First-principles data

Calculations on SrIr2As2 (I4/mmm, tetragonal) with DFT-r2SCAN yield an ω_max(Γ) without LO-TO splitting of 267 1/cm, a frequency of the lowest-lying optical mode of 85 1/cm and an in-phase vibration frequency of Sr and its periodic replicas of 86 1/cm. Calculations on Th2O2Te (I4/mmm, tetragonal) with r2SCAN+rVV10 yield a formation energy from the elements of -2.93 eV atom⁻¹. With DFT-r2SCAN, we obtain for Sr2FeRuO4 (I4/mmm, tetragonal) a V/N of 14.0 Å3/atom. With DFT-r2SCAN, we obtain for ScAl2B6 (P6/mmm, hexagonal) a net magnetic moment μ of 0.00 μ_B/atom. With DFT-r2SCAN, we obtain for CeFeSi2 (P21/m, monoclinic) a density of 6.12 g cm⁻³, an E_coh of 5.09 eV atom⁻¹ and a density of states at the Fermi level of 0.671 per eV per atom. Calculations on MgAlHf2N4 (I-4m2, tetragonal) with PET-OMAD yield a MLIP-predicted thermal pressure coefficient αK_T at 300 K of 3.84 MPa/K. With DFT-r2SCAN, we obtain for ScCN2H(CN2) (Cm) a density of 2.15 g cm⁻³, a ΔE vs. competing phases of 106 meV atom⁻¹ and an E_coh of 5.64 eV atom⁻¹. With DFT-r2SCAN, we obtain for CaTl2Sn (P4/mmm, tetragonal) a total solar absorptance of a smooth, flat surface of 19 %, a localized surface plasmon resonance quality factor −ε_1/ε_2 at 633 nm of 1.31, a reflectivity at 633 nm of 78 % and a luminous transmittance in daylight (10 nm film) of 25 %. Calculations on α-aluminum arsenate with r2SCAN+D4 yield a net magnetic moment μ of 0.00 μ_B/atom. With a learned potential, at 300 K with vibrations, on a structure that the potential relaxed and DFT didn't, we obtain for Li3CoF5 (P21) a mean atomic volume at T = 300 K from a machine-learned force field with lattice vibrations of 9.43 Å3/atom. With r2SCAN+rVV10, we obtain for Cs2GeBrCl3 (Aem2, orthorhombic) a total (electronic + ionic) dielectric constant of 14.4. With r2SCAN+rVV10, we obtain for BiAsSe3 (R3m, rhombohedral) a total (electronic + ionic) dielectric constant of 401.2. Calculations on HgAs2O6 (P-31m, trigonal) with a calculation of effective masses (r2SCAN on HSE06's structure, without spin-orbit coupling) yield a hole effective mass in the lightest direction of 0.73 m_e, a m_h* along the heaviest direction of 1.34 m_e, a VB1–VB2 splitting at the VBM of 0.00 eV, a minimum same-k energy spacing from the lowest conduction band to the next near the conduction band minimum in r²SCAN of 4.12 eV and a minimum energy spacing between the highest and second-highest valence bands near the band edge of 0.00 eV. With phonons alone in PBEsol, at 300 K, we obtain for Th2Tl (I4/mcm, tetragonal) an electron MFP at 300 K of 4.7 nm. With DFT-PBEsol, we obtain for Co3Cu2Be2Al2 (I4/mmm) an electrical resistivity at 300 K of 4.9 uOhm cm. Calculations on Cs2RbBiF6 (P21/c) with DFT-r2SCAN yield a V/N of 23.3 Å3/atom. Measurements on Cs2RbBiF6 (Fm-3m) find a volume of 22.96 Å³/atom (diffraction). With DFT-r2SCAN, we obtain for TbNi2CuSi6 (Cmcm, orthorhombic) (element: Ni) a mean screening shift of the Ni 2p3/2 core level of 0.07 eV. With DFT-HSE06, we obtain for Bi2OS2 (P4/nmm, tetragonal) a computed minimum direct band gap of 1.28 eV. In experiments on it, the optical gap is 0.99 eV (from a Tauc plot that assumes a direct transition, at an unstated temperature, by diffuse reflectance, on a powder). With DFT-HSE06, we obtain for K2Pt3O4 (R-3m) a computed bandgap of 2.78 eV. Calculations on HfS2 (hafnium disulfide) (R-3m, rhombohedral) with DFT-HSE06 yield a computed bandgap of 1.88 eV. Experiment gives HfS2 (P-3m1) a band gap of 2.06 eV (an indirect gap, at 20 K, by optical transmittance and thermoreflectance, on a single crystal). Calculations on ZnWN2 (R3m, rhombohedral) with r2SCAN+rVV10 yield a net magnetic moment μ of 0.00 μ_B/atom. With PBEsol, at 300 K with vibrations, we obtain for HoTl (Pm-3m) a PBEsol volume at 300 K including vibrational effects of 25.96 Å3/atom. Measurements on it find a volume of 26.05 Å³/atom (diffraction). Calculations on CsAuSe3 (C2/c, monoclinic) with DFT-HSE06 yield a computed minimum direct band gap of 2.04 eV. Calculations on NaTi3N4 (Cmmm, orthorhombic) with DFT-r2SCAN yield a B_0 of 236 GPa.